First-principles data

According to PBEsol+DMFT, CrV2MoN4 (P-3m1) (+1% biaxial strain in the (0001) plane) has a long-time d-shell moment in the paramagnet (maximum over sites) of 0.722 Bohr magnetons, a largest instantaneous d-shell moment m_inst of 2.002 Bohr magnetons and a quasiparticle mass enhancement factor m*/mb of 1.537.

At the PET-OMAD-S (machine-learned potential) level, Zn2SeTe (P3m1) shows a volume per atom of 25.2 A^3/atom.

According to DFT-PBEsol, Ti8C2N3 (C2/m) (pressure: 12 GPa) has a near-Fermi-level density of states (DOS, window half-width ≈ 0.4 eV) of 0.472 states/eV per atom.

According to HSE12, Au4MnGa (Cmmm) has a magnetic moment of 0.74 μB/atom.

According to MACE-MPA-0 (machine-learned potential), FeInPb (Ima2) (remark: without LO-TO splitting) has a highest phonon wavenumber at q = 0 (without LO–TO splitting) of 153 1/cm.

At the PBEsol+D3(BJ) level, C4H5BrClN3 (P-1) shows a computed lowest direct band-gap energy E_dir of 2.321 eV.

According to WC, Sn4HgSe5 (I4/mmm) has a near-Fermi-level density of states (DOS, window half-width ≈ 0.2 eV) of 0.236 states/eV per atom.

According to hybrid DFT (HSE06), CoCuAs (P4/nmm) (remark: doubtful: it includes the strain energy of another functional's geometry) has a formation enthalpy of -0.12 eV per atom.

At the rVV10 level, C6Al2Cl10N2S4 (P-1) (remark: doubtful) shows an electron effective mass m* of 1.82 m₀.

At the HSE06+D3(BJ) level, Cu2MoCl6 (R-3) (biaxially strained by +1.5% in the (0001) plane) shows a magnetic moment of 0.22 μB/atom.

According to PET-OMat-S (machine-learned potential), ilmenite-type ZnSnO3 (R-3) has a volume per atom of 11.9 A^3/atom.

According to DFT-PBEsol, KNaTa2O6 (Amm2) (pressure: 7.5 GPa) has a largest O–ligand distance in the first coordination shell of 1.978 Å and a volume change of -3.333 %.

At the DFT (r2SCAN) level, BaAuZn2Si (I4mm) shows an elastic modulus C33 of 99.01 GPa, an elastic modulus C44 of 43.93 GPa, a ν_VRH of 0.290, a longitudinal acoustic velocity (polycrystalline average) of 3.879 km s⁻¹, a transverse acoustic velocity vT in polycrystalline form of 2.110 km s⁻¹ and an elastic Debye temperature θD of 252.5 K.

According to r2SCAN+D3(BJ), C3H5AuClN (P21/m) has a computed band gap of 3.75 eV.

At the DFT (r2SCAN) level, Mg2Mn3S2Te3 (R3m) shows a density of 3.872 g/cm3, an average nearest-neighbor distance of 2.563 Å, a unit-cell parameter a of 4.302 Å, a c-axis length of 53.01 Å and a ⟨dNN⟩ (Mn site, 4-fold coordination) of 2.626 Å.

At the HSE06+D3(BJ) level, Ti2SiSbTe2 (P-4m2) (using the Ti2SiAsTe2 cell parameters) shows a computed band gap of 0.00 eV.

According to MS-B86bl, W4Fe5Ge (P4/mmm) has a computed band gap of 0.00 eV.

At the HSE06+D3(BJ) level, VPtS3Se (P3m1) (spins alternating (10-10) planes) shows a highest spin magnetic moment among all atomic sites of 1.291 Bohr magnetons.

At the DFT (r2SCAN) level, ZrNb3Os (R3m) shows a density of 10.57 g/cm3, an average nearest-neighbor distance of 2.782 Å, a unit-cell parameter a of 4.633 Å, a c-axis length of 14.20 Å and a ⟨dNN⟩ (Os site, 8-fold coordination) of 2.815 Å.

According to hybrid DFT (HSE06), MnNi2Bi3S6 (C2/m) has a magnetic moment of 0.54 μB/atom.

At the DFT (r2SCAN) level, Mg2HfZrN4 (P2/m) (+2% biaxial strain in the (001) plane) (remark: doubtful) shows an electron effective mass m* of 0.39 m₀.

According to DFT (r2SCAN), CrPd2Ag (P4/mmm) (pressure: 16 GPa) has a near-Fermi-level density of states (DOS, window half-width ≈ 0.2 eV) of 0.592 states/eV per atom, a Fermi velocity averaged over the Fermi surface of 4.336 10⁵ m/s, a spin polarization P close to the Fermi level of 61.63 %, a highest spin magnetic moment among all atomic sites of 3.508 Bohr magnetons and a mL (most magnetic element) of 0.012 Bohr magnetons.

According to DFT-PBEsol, MgCd2Sn2O5 (Cm) has an electron effective mass m* of 0.58 m₀.

At the HSE06@PBE level, chalcopyrite MgSiN2 (I-42d) (biaxially strained by +1.2% in the (001) plane) shows a computed lowest direct band-gap energy E_dir of 4.963 eV. Measurements on MgSiN2 (Pna21) find a smallest direct gap of 6.35 eV (film, optical transmittance).